HSE gives AuPAs in P3m1, #156 a heat of formation of 0.2 eV per atom.

HSE predicts that FeBr4 in Cmmm, #65 has a computed E_g of 0.0 eV.

r2SCAN+rVV10 gives BSCl in P21/m, #11 a computed direct band gap of 2.579 eV.

GGA-PBEsol gives Mg3Zn3Se5Te in P3m1, #156 a heat of formation of -0.9 eV per atom.

GW (G0W0 from r2SCAN) gives SrNbNO2 in Ima2 a computed direct band gap of 2.997 eV. Experimentally, SrNbNO2 (perovskite, I4/mcm) has a band gap of 1.8 eV (powder, UV-vis diffuse reflectance spectroscopy).

GGA-PBEsol gives Mn3ZnS2Te2 in R3m, #160 (with the lattice vectors of Cd3ZnS2Te2) a net spin moment of 1.9 μB per atom.

GGA-PBEsol predicts that Y2HfTi3Ir4 in C222, #21 (under uniaxial strain of -1.6% in the [100] direction) (remark: without LO-TO splitting) has a highest-frequency Γ mode without LO–TO splitting of 334 cm-1.

GGA-PBEsol gives SrMgIn2 in Fm-3m, #225 a heat of formation of -0.3 eV per atom.